Simulation summary

compound	symmetry	case	method	result	experiment
Na2Li2CaP2	R-3m	-1.6% uniaxial strain along [1-100]	PBEsol	atomic volume 19.0 Å³/atom	-
ZnIr2Sn2	P-3m1	-	PBEsol	bulk modulus 159 GPa	-
MgScZn$_2$	Fm-3m	-	r2SCAN-L	average DOS within approximately ±0.2 eV of the Fermi level 0.357 states/eV per atom; mean magnitude of the group velocity on the Fermi surface 7.141 10⁵ m/s	-
Mg$_2$CdS$_3$	Cc	-	r2SCAN	Γ-point frequency of the computational cell's topmost phonon branch 348.8 cm^-1; enthalpy of mixing ΔH$_{mix}$ from the F-43m end members CdS and MgS -0.966 meV atom⁻¹	-
Mg2SiSe4	I-42m	-	PBEsol	atomic volume 26.4 Å³/atom	-
alumina	R-3	-	SCAN+rVV10	atomic volume 8.8 Å³/atom	Al2O3 (R-3c): volume 8.47 Å³/atom (diffraction)
Ta3MoCo2	Fmm2	-	PBEsol	atomic volume 14.7 Å³/atom	-
InGa$_5$N$_4$As$_2$	P1	-	vdW-DF2	theoretical energy band gap 0.00 eV	-
Na4AuHCl2	P2/m	-	PBEsol+D3	formation enthalpy -0.94 eV per atom	-
Ta$_3$Pt$_4$Cu	Pmmm	-	PBEsol	atomic volume 15.3 Å³/atom	-
SrNiSi$_2$	R3m	-	mBEEF	formation enthalpy -0.43 eV per atom	-
InGa$_5$Sb$_6$	P3m1	-	MACE-MPA-0+D3(BJ) (machine-learned potential)	formation enthalpy -0.09 eV per atom	-
TaAg$_3$	P-6m2	-	r2SCAN	formation enthalpy 0.19 eV per atom	-
γ-silicon nitride	Fd-3m	+4.5% uniaxial deformation along [111], cell otherwise fixed	HSE06+BSE	n at 589 nm including e–h interaction 2.306	unstrained Si3N4 (amorphous): refractive index 2.041 (at 496 nm)
CsKBi$_2$O$_5$	P1	-	WC	atomic volume 22.9 Å³/atom	-
WTi$_3$N$_4$	P3m1	-	HSE06	atomic volume 11.8 Å³/atom	-
LaAu$_2$ZnAl	I-4m2	-	r2SCAN	atomic volume 21.0 Å³/atom	-
Cu$_2$CdGeSe$_3$Te	Cm	+0.5% [010] uniaxial strain	PBEsol	E(ε) − E(0) 0.116 meV atom⁻¹; uniaxial stress σ (positive in tension) 0.295 GPa	-
MgAg$_2$SiSe$_4$	I-4	-	PBEsol	lowest optical phonon frequency at Γ (imaginary shown as negative) 19.06 cm^-1	-
Pb2OFBr	Cmme	-	HSE06	theoretical energy band gap 3.30 eV	-
Mg$_3$Y$_6$Al$_2$In	Immm	shear strain of +1.5% between the [010] and [001] directions	PET-OMAD-S (machine-learned potential)	E(ε) − E(0) 0.903 meV atom⁻¹; tangential stress 0.778 GPa	-
ZrPtAl	P63/mmc	-	r2SCAN	lowest optical phonon frequency at Γ (imaginary shown as negative) 35.68 cm^-1	-
HgMgSe2	Cm	at 4 GPa	PBEsol	lowest optical phonon frequency at Γ (imaginary shown as negative) 12.08 cm^-1	-
V2Se5	P21/m	-	r2SCAN+D3(BJ)	lowest optical phonon frequency at Γ (imaginary shown as negative) -105.6 cm^-1	-